GGA-PBEsol run on RuCoSi4 (R-3m) finished: density of states within about 0.2 eV of the Fermi energy = 0.358 states/eV per atom
GGA-PBEsol run on rhombohedral O3 Ti1 Y1 (R-3c) finished: density of states within about 0.2 eV of the Fermi energy = 0.413 states/eV per atom, electron spin polarization in an energy window around E_F = 67.44 %, maximum atom-resolved spin moment = 0.733 μ_B [experimental value: O3 Ti1 Y1 (Pnma): ordered moment 0.753 μB (for Ti, 2 K, neutron powder diffraction)]
r²SCAN run on monoclinic silver carbonate, -2.4% strain along [010], no Poisson relaxation finished: CBM effective mass = 0.76 m_e
GGA-PBE run on orthorhombic Ga1 In1 N4 Sc2 (Pmm2), +1% (001) biaxial strain finished: CBM effective mass = 0.33 m_e
GGA-PBEsol run on rhombohedral Li2 Nb1 O6 Sb1 (R-3), +1% axial strain in the [11-20] direction (remark: doubtful) finished: directionally averaged hole effective mass (harmonic mean) = 2.070 m_e
MACE-MPA-0 (machine-learned potential) run on CsKCdSe2 (P-4m2) finished: atomic volume = 37.8 A^3/atom
rev-vdW-DF2 run on 2H-tungsten ditelluride (P63/mmc), +0.8% (0001) biaxial strain finished: ΔE vs. the undeformed cell = 1.491 meV atom⁻¹, mean in-plane stress (negative in compression) = 1.195 GPa
mBJ run on orthorhombic Al1 N3 Sc1 Y1 (Imm2), +1.2% (001) biaxial strain finished: directionally averaged hole effective mass (harmonic mean) = 0.493 m_e
PET-MAD-S 1.6 (machine-learned potential) run on monoclinic C4 Nb2 Ta1 Ti1 (P2/m), +3.6% axial strain in the [010] direction finished: ΔE vs. the undeformed cell = 15.05 meV atom⁻¹, uniaxial stress (tension positive) = 12.57 GPa
GGA-PBEsol run on orthorhombic Au4 Bi2 P2 Pb1 Si1 (Amm2) finished: enthalpy of formation = 0.27 eV/atom
GGA-PBE run on monoclinic Mn3 Pt1 Te4 (C2/m), treated as non-magnetic finished: density of states within about 0.4 eV of the Fermi energy = 1.110 states/eV per atom
GGA-PBE run on rhombohedral Ga1 N2 Sc1 (R-3m) finished: atomic volume = 10.7 A^3/atom